Computed values

When GaAs (F-43m) is measured, the Knoop hardness is 7.35 GPa (Knoop microindentation), the longitudinal speed of sound is 5.2 km/s (293 K), the transverse speed of sound is 3.35 km/s (300 K) and the Debye temperature is 344 K (cubic). At the GFN1-xTB (tight binding) level, zinc-blende GaAs in F-43m shows a Vickers hardness (empirical estimate) of 4.415 GPa, a longitudinal speed of sound in a polycrystal of 4.363 km/s, a transverse speed of sound in a polycrystal of 2.421 km/s and an elastic Debye temperature of 278.0 K.

Experimentally, Ge (Fd-3m) has a Knoop hardness of 800 kgf/mm² (diamond, 298 K), a longitudinal speed of sound of 5.18 km/s (293 K), a transverse speed of sound of 3.18 km/s (298 K, quasi-isotropic) and a Debye temperature of 378 K (diamond cubic, calorimetric, from low-temperature heat capacity). At the GFN1-xTB (tight binding) level, Ge-I shows a Vickers hardness (empirical estimate) of 4.969 GPa, a longitudinal speed of sound in a polycrystal of 4.786 km/s, a transverse speed of sound in a polycrystal of 2.579 km/s and an elastic Debye temperature of 295.6 K.

In experiments on GaSb (F-43m), the Knoop hardness is 4.48 GPa (sphalerite, varies by 0.27 GPa with indenter orientation), the longitudinal speed of sound is 4.26 km/s (298 K), the transverse speed of sound is 2.52 km/s and the Debye temperature is 269 K. At the PBE+D3(BJ) level, zinc-blende GaSb in F-43m shows a Vickers hardness (empirical estimate) of 4.500 GPa, a longitudinal speed of sound in a polycrystal of 4.034 km/s, a transverse speed of sound in a polycrystal of 2.341 km/s and an elastic Debye temperature of 251.1 K.